DFT results

Calculations on sinoite (Si2N2O) ((001) biaxial strain, ε = +2.4%) with PET-OMat-S (machine-learned potential) yield a volume of 12.6 Å³ per atom. As measured, unstrained Si2N2O (Cmc21) has a volume of 11.70 Å³/atom (diffraction). Calculations on titanium cobalt nickel silicide (TiCoNi3Si10) (R3m, no. 160) with PET-OMat-S (machine-learned potential) yield a volume of 13.9 Å³ per atom. Calculations on MgCdAs2O7 (C2, no. 5) with GGA-PBEsol yield a volume of 12.9 Å³ per atom. With PET-MAD-S 1.6 (machine-learned potential), we obtain for Al3P2As (Imm2, no. 44) a volume of 21.3 Å³ per atom. With r²SCAN, we obtain for calcium hafnium tin carbide (Ca3Hf3Sn2C2) (P-4m2, no. 115) a volume of 20.7 Å³ per atom. Calculations on Ti12Pb2TlSn intermetallic (P-6m2, no. 187) with r²SCAN yield a volume of 18.2 Å³ per atom. With LDA, we obtain for spinel Fe2TiO4 (Fd-3m, no. 227) a volume of 10.2 Å³ per atom. When it is measured, the volume is 11.14 Å³/atom (diffraction). Calculations on NiAl7 intermetallic (P-6m2, no. 187) ((0001) biaxial strain, ε = +0.75%) with GGA-PBEsol yield a volume of 15.4 Å³ per atom. Calculations on SrCaHfAlO6 (F-43m) (-4.5% biaxial strain in the (001) plane) with MACE-MPA-0 (machine-learned potential) yield a volume of 11.7 Å³ per atom. With GGA-PBEsol, we obtain for gallium aluminum arsenide (GaAl2As3) (P3m1, no. 156) ((0001) biaxial strain, ε = +1.5%) a volume of 23.3 Å³ per atom. Calculations on WCrB8 (C2/m) with PET-OMat-S (machine-learned potential) yield a volume of 8.1 Å³ per atom. Calculations on LaVO2S (P4/mmm) with PET-OMat-S (machine-learned potential) yield a volume of 15.5 Å³ per atom.